At the DFT-r2SCAN level, AuRb4I3 [Cmmm] (4 GPa) shows a volume of 39 Å³/atom.

According to TM, sulvanite-type copper vanadium telluride has a volume of 24 Å³/atom.

According to DFT (LDA), Al2ZrSi2 [P-3m1] has a volume of 18 Å³/atom.

At the HISS level, SrPd2Al3 [P6/mmm] shows a volume of 19 Å³/atom.

At the vdW-DF3-opt1 level, GaPtCa2N [P4/mmm] shows a volume of 19 Å³/atom.

According to DFT-PBEsol, Ga2Cu2ScY [P-3m1] (6 GPa) has a volume of 16 Å³/atom.

According to SOGGA, PtLiCsF6 [P312] has a volume of 18 Å³/atom.

At the DFT-PBEsol level, PbHf3 [Pm-3m] shows a volume of 22 Å³/atom.

At the DFT-r2SCAN level, MgAg5 [F-43m] shows a volume of 19 Å³/atom.

At the DFT-PBEsol level, zinc aluminum telluride (ZnAl2Te4) [I-4] shows a volume of 30 Å³/atom.

At the DFT-PBEsol level, Ga2Zn2Al2Sr [R-3m] shows a volume of 19 Å³/atom.

According to DFT (LDA), stannite-type CZGSe has a volume of 21 Å³/atom. In experiments on it, the volume is 21.73 Å³/atom (diffraction).

At the DFT-r2SCAN level, Au2BaSiSe4 [I222] shows a volume of 28 Å³/atom.

At the DFT (LDA) level, ScGe [Cmcm] shows a volume of 18 Å³/atom.

At the DFT-HSE06 level, Pb2AlTaO6 [Fm-3m] (at 6 GPa) shows a volume of 12 Å³/atom.

According to DFT-PBEsol, AlIn2P2As [I-4m2] (+0.8% (001) biaxial strain) has a volume of 25 Å³/atom.

At the SevenNet-l3i5 (machine-learned potential) level, RhRuCaP2 [I-4m2] shows a volume of 16 Å³/atom.

At the DFT-r2SCAN level, cadmium aluminum selenide (CdAl2Se4) [P-42m] shows a volume of 26 Å³/atom. As measured, CdAl2Se4 (I-4) has a volume of 25.20 Å³/atom (diffraction).

At the DFT-PBEsol level, MgGeS2 [R-3m] shows a volume of 19 Å³/atom.

At the CHGNet 0.3.0 (machine-learned potential) level, 4H-zinc sulphide (5 GPa) shows a volume of 19 Å³/atom. In experiments on ZnS (4-layer polytype, P63mc) at ambient pressure, the volume is 19.81 Å³/atom (diffraction).

At the DFT-HSE06 level, L10 titanium aluminide shows a volume of 16 Å³/atom.

At the DFT-r2SCAN level, SnPb3STe3 [R3m] (uniaxially strained by +2% along [0001]) shows a volume of 32 Å³/atom.

At the SCAN+rVV10 level, CsS [Immm] shows a volume of 42 Å³/atom. When it is measured, the volume is 43.97 Å³/atom (diffraction).

According to OFR2, In2AuSrGe [I4mm] (uniaxially strained by +1% along [110]) has a volume of 24 Å³/atom.